DFT results

crystal; symmetry; theory; incompressibility [GPa]; measured
cubic Y₃CBi; Pm3̄m, no. 221; r²SCAN; 79; -
cubic Sc₄Pd₃In; Im3̄m, no. 229; r²SCAN; 107; -
Li2CuCo2O6; C2/m; r²SCAN+U; 118; -
rhombohedral Ca₂Ni₃Rh; R3̄m, no. 166; GGA-PBEsol; 115; -
B20 NiSi; -; r²SCAN; 203; bulk modulus = 161 GPa (powder, diamond anvil cell XRD at room temperature)
MnFeB2; Pmc21; r²SCAN; 192; -
tetragonal BaS₃; P4̄2₁m, no. 113; r²SCAN; 38; -
hexagonal Sr₂NiCu; P6₃/mmc, no. 194; r²SCAN+rVV10; 28; -
monoclinic SrY₂Te₄; P2/m, no. 10; r²SCAN+rVV10; 35; -
tetragonal LiGd; P4/nmm, no. 129; r²SCAN; 25; -
Mn2CoAl; F-43m; r²SCAN; 105; -
Ta3Nb2B6; Cmmm; r²SCAN; 296; -